Compound	Symmetry	System	Method	Result	measured
ordered Sn0.5Ge0.5O2	Cmmm	-	SevenNet-0 (machine-learned potential)	shear modulus (Hill average) 97.60 GPa; Young's modulus (Hill average) 251.2 GPa; Poisson's ratio (Hill average) 0.287; longitudinal speed of sound in a polycrystal 7.179 km/s; transverse speed of sound in a polycrystal 3.924 km/s; elastic Debye temperature 583.2 K	-
InY3S6	Cmc21	-0.75% uniaxial strain along [100]	HSE06	volume 23.4 Å³ per atom	-
TaTiLuO6	P-31c	-	PBEsol	hole mass (harmonic mean over directions) 1.590 m_e; shear modulus (Hill average) 84.13 GPa; Young's modulus (Hill average) 217.1 GPa; elastic constant C11 337.5 GPa; elastic constant C12 153.2 GPa	-
C13H12N2O2	P-1	at 2 GPa	r²SCAN-L	calculated band gap 2.17 eV	-
tetragonal SrTiO3	I4/mcm	-1% biaxial strain in the (001) plane	WC	calculated band gap 2.04 eV	unstrained SrTiO3 (I4/mcm): band gap = 3.2 eV (single crystal, 4.2 K, spectroscopic ellipsometry)
K3AsP2	C2/c	-	LMBJ	mean electron mass 2.19 electron masses	-
ordered In0.25Ga0.75N	R3m	-	PBEsol	shear modulus (Hill average) 85.10 GPa; Young's modulus (Hill average) 218.6 GPa; elastic constant C11 301.9 GPa; elastic constant C12 105.3 GPa; elastic constant C13 87.09 GPa	-
FeMn5	Cm	-	PET-OMat-S (machine-learned potential)	energy of formation -0.02 eV per atom	-
PbZr4C2Se	P-6m2	-	r²SCAN+rVV10	volume 17.5 Å³ per atom	-
Ga5In3Se5S3	P3m1	-	PET-MAD-S 1.6+D3(BJ) (machine-learned potential)	volume 25.0 Å³ per atom	-
gamma-cesium lead iodide	-	-0.75% biaxial strain in the (001) plane	r2SCAN	calculated smallest direct gap 2.938 eV	-
Al4InBAs6	P3m1	-	r2SCAN	energy of formation -0.36 eV per atom	-
CoPtSr2Si2	P-4m2	-	SCAN	density of states within about 0.2 eV of the Fermi level 0.392 states/eV per atom	-
ZrTiIr	Imma	-1% biaxial strain in the (001) plane	r2SCAN	longest distance from Ir to its first shell of neighbours 3.136 Å; strain normal to the (001) plane 1.013 %	-
Mn7Ge	Fm-3m	-	PET-OMat-S (machine-learned potential)	shear modulus (Hill average) 36.67 GPa; Young's modulus (Hill average) 91.90 GPa; elastic constant C11 67.58 GPa; elastic constant C12 59.26 GPa; elastic constant C44 103.1 GPa; Poisson's ratio (Hill average) 0.253	-
Zr2Co2Au	Immm	-	PBEsol	energy of formation -0.42 eV per atom	-